Crystal; Symmetry; System; Functional; Remark; Result; measured
KTaO3; Pm-3m; +1.2% shear strain between [001] and [110]; DFT-PBEsol; without LO-TO splitting; highest zone-center phonon frequency 533 cm⁻¹; unstrained KTaO3 (Pm-3m): highest zone-centre phonon 543 cm⁻¹ (powder, 300 K, infrared reflectivity)
monoclinic Ga2S3; -; uniaxial [010] strain of -1.5%; PET-OMat-S (machine-learned potential); -; volume 22.7 Å³ per atom; unstrained Ga2S3 (Cc): volume 21.34 Å³/atom (294 K, diffraction)
Hf2ZrSSe5; Cm; -; MACE-MPA-0+D3(BJ) (machine-learned potential); without LO-TO splitting; highest zone-center phonon frequency 288 cm⁻¹; -
Al3AgAs2Te2; P-4m2; under biaxial strain of -0.8% in the (100) plane; r2SCAN+D3(BJ); -; theoretical smallest direct gap 1.206 eV; -
AlIn5P4As2; P3m1; -; DFT-PBEsol; -; volume 25.4 Å³ per atom; -
ZnCdMg2O4; R-3m; -; N12; doubtful; hole mass (harmonic mean over directions) 1.171 m_e; -
Ga4CdP4Se; R3m; -; DFT-r2SCAN; -; mean electron effective mass 0.15 electron masses; -
YTi2Mn3; P4/mmm; -; MACE-MPA-0 (machine-learned potential); -; formation energy -0.02 eV per atom; -
NaBZrO4; I-4; -; MACE-MPA-0 (machine-learned potential); -; "shear modulus (Hill average) 21.61 GPa; Young's modulus (Hill average) 56.22 GPa; elastic constant C11 95.14 GPa; elastic constant C12 20.45 GPa; elastic constant C13 27.57 GPa; elastic constant C33 82.73 GPa"; -
CrV3Ta2; R-3m; -; MS-PBEl; -; formation energy -0.12 eV per atom; -
LaBN2; R-3m; -; DFT-PBEsol; -; bulk modulus 107 GPa; -
CdBeZn2S4; R3m; -; DFT-r2SCAN; -; formation energy -0.94 eV per atom; -
Li2CsTeBr; I4mm; -; PET-OMAD-S (machine-learned potential); -; "shear modulus (Hill average) 7.88 GPa; Young's modulus (Hill average) 19.89 GPa; elastic constant C11 33.35 GPa; elastic constant C12 5.44 GPa; elastic constant C13 7.17 GPa; elastic constant C33 20.94 GPa"; -
La2SeF2Cl2; R-3m; uniaxial [1-100] strain of -2.4%; HSE06+D3(BJ); -; "theoretical smallest direct gap 3.563 eV; energy relative to the unstrained cell 4.418 meV/atom; uniaxial stress, positive in tension -2.738 GPa"; -
AlInP2; P3m1; under biaxial strain of +3% in the (0001) plane; DFT-PBEsol; -; "energy relative to the unstrained cell 19.42 meV/atom; mean in-plane stress, positive in tension 4.382 GPa"; -
W2Se3Te; P3m1; under biaxial strain of -3% in the (0001) plane; rVV10; without LO-TO splitting; highest zone-center phonon frequency 292 cm⁻¹; -
Sr6SeTe5; C2/m; -; r2SCAN0; -; theoretical smallest direct gap 3.934 eV; -
In2Rh; P4/mmm; keeping the CoIn2 lattice; DFT-r2SCAN; -; lowest optical phonon at the zone centre (negative if imaginary) 101.8 cm⁻¹; -
RuWNb2C4; P3m1; -; DFT-PBEsol; -; resistivity at 300 K 33.6 μΩ cm; -
MgTi2; C2/m; -; PBEsol+DMFT; -; "largest lasting moment of a d shell in the paramagnet 0.097 μB; largest instantaneous moment of a d shell 1.700 μB; mass enhancement of the quasiparticles 1.197"; -
Sr2Bi2O7; Imma; -0.5% biaxial strain in the (010) plane; M08-SO; -; theoretical band gap 4.07 eV; -
ZrHfS4; C2/c; -; DFT-r2SCAN; -; theoretical band gap 1.24 eV; -
AgSrSi3; I4mm; (110) in-plane biaxial strain of +2.4%, no out-of-plane cell relaxation; DFT-HSE06; without LO-TO splitting; highest zone-center phonon frequency 334 cm⁻¹; -
Al2GaInSb4; Pmm2; -; PET-MAD-S 1.6 (machine-learned potential); -; "shear modulus (Hill average) 24.74 GPa; Young's modulus (Hill average) 63.29 GPa; Poisson's ratio (Hill average) 0.279; Vickers hardness (empirical estimate) 3.736 GPa; longitudinal speed of sound in a polycrystal 4.052 km/s; transverse speed of sound in a polycrystal 2.244 km/s"; -